First-principles data

- ordered Cd₀.₅Zn₀.₅O in P3m1: PET-MAD-S 1.6 (machine-learned potential) atomic volume 13.9 Å³ per atom
- Fe₂PtPd₉ intermetallic in P4/mmm, cell parameters taken from Fe₂PtNi₉: GGA-PBEsol magnetic moment per atom 0.67 μB/atom
- ordered VS₀.₂₅Se₀.₂₅Te₁.₅, freestanding sheet: r2SCAN+D3(BJ) N(E) within ~0.2 eV of EF 0.439 states/eV per atom, spin polarization near the Fermi level -8.12 %, highest spin magnetic moment among all atomic sites 1.366 μB
- InF3 in Pm-3m: PET-MAD-S 1.6 (machine-learned potential) (remark: without LO-TO splitting) top zone-centre optical mode 560 1/cm
- cubic perovskite lead metastannate in Pm3̄m, pressure: 6 GPa: PET-OMat-S (machine-learned potential) atomic volume 13.5 Å³ per atom; vs measured: PbSnO3 (Fd-3m) at ambient pressure: volume = 15.39 Å³/atom (diffraction)
- Cs4MgAs2Cl12 in R-3m, -0.5% biaxial strain in the (10-10) plane: PBE+D3(BJ) (remark: doubtful) mh* (harmonic average over directions) 1.838 mₑ
- 8H-ZnS in P63mc, -3% biaxial strain in the (0001) plane: PET-OMAD-S (machine-learned potential) atomic volume 18.4 Å³ per atom; vs measured: unstrained ZnS (8-layer polytype, P63mc): volume = 19.71 Å³/atom (diffraction)
- W4SSe7 in P3m1, -1% biaxial strain in the (0001) plane: HSE06@PBE calculated band gap 1.17 eV
- HfTi2 in C2/m, -2.4% uniaxial strain along [001]: GGA-PBE unit-cell parameter a 11.00 Å, b-axis lattice constant 3.086 Å, unit-cell parameter c 6.900 Å, D_calc 7.997 g/cm^3, mean nearest-neighbor separation 2.897 Å, distance from hafnium to the closest atom in its first coordination shell 2.951 Å
- TiRuNiPt intermetallic in P4mm: GGA-PBE calculated band gap 0.00 eV
- zirconium diselenide, freestanding sheet: HSE ionization potential (IP) 6.00 eV
- dicopper antimonide in P4/nmm: rSCAN N(E) within ~0.4 eV of EF 0.283 states/eV per atom
- Ga₃B₂N₅ in I4̄m2, under +4.5% shear between [001] and [110]: PBE0 calculated band gap 4.93 eV
- smithsonite (zinc carbonate), pressure: 5 GPa: HSE06@PBE calculated band gap 5.95 eV
- PbV2O6 in Pnma: GGA-PBE calculated band gap 1.98 eV; vs measured: band gap = 2.6 eV
- beta-sodium disulfide: SevenNet-l3i5 (machine-learned potential) atomic volume 22.7 Å³ per atom; vs measured: NaS (R-3m): volume = 26.23 Å³/atom (diffraction)
- VSSe in P-6m2: PBE+D3(BJ) atomic volume 17.8 Å³ per atom
- lanthanum ruthenium aluminum oxide La₂RuAlO₆ in P4/mmm, pressure: 3 GPa: r2SCAN+rVV10 (remark: doubtful) magnetic moment per atom 0.10 μB/atom
- molybdenum rhenium selenide MoReSe₄ in P6̄m2: LDA magnetic moment per atom 0.00 μB/atom
- 2H delafossite cuprous aluminate: GGA-PBEsol softest optical mode frequency at q = 0 (negative if unstable) 74.51 1/cm
- cobalt(III) phosphate in P3₁21: PET-OMat-S (machine-learned potential) atomic volume 14.2 Å³ per atom
- Sc2Pd2Pb in P4/mbm: WC calculated band gap 0.00 eV
- LaYO3 in P3m1, +2.25% biaxial strain in the (10-10) plane: HSE06@PBE calculated band gap 5.88 eV
- rhombohedral LAO, (0001)-plane biaxial strain: +1.6%: GGA-PBE average electron effective mass 1.23 mₑ
- sodium tantalum niobium oxide Na₃Ta₂NbO₉ in P3̄m1: HSE06@PBE calculated band gap 3.84 eV
- TiTaCo2 in P4/mmm: PET-OMat-S (machine-learned potential) atomic volume 13.5 Å³ per atom
- rubidium thallium tin fluoride RbTlSnF₆ in P3m1, cell parameters taken from CsTlSnF₆: GGA-PBE average electron effective mass 1.54 mₑ
- A-type gadolinia: GGA-PBE highest spin magnetic moment among all atomic sites 6.775 μB
- L12 Pt₃Zn, +1% strain applied along the [001] axis: GGA-PBEsol D_calc 18.54 g/cm^3, mean nearest-neighbor separation 2.729 Å, distance from platinum to the closest atom in its first coordination shell 2.729 Å, maximum first-shell Pt–neighbour separation r_max 2.748 Å, mean strain normal to the load axis -0.399 %
- wurtzite aluminum nitride: HSE calculated minimum vertical band gap 5.396 eV; vs measured: band gap = 6.0 eV (direct)
- BaHfS3 in P3m1: GGA-PBEsol bulk modulus K 68 GPa
- GaSbP₂ in P4̄m2, cell parameters taken from GaAlP₂: r²SCAN N(E) within ~0.2 eV of EF 0.556 states/eV per atom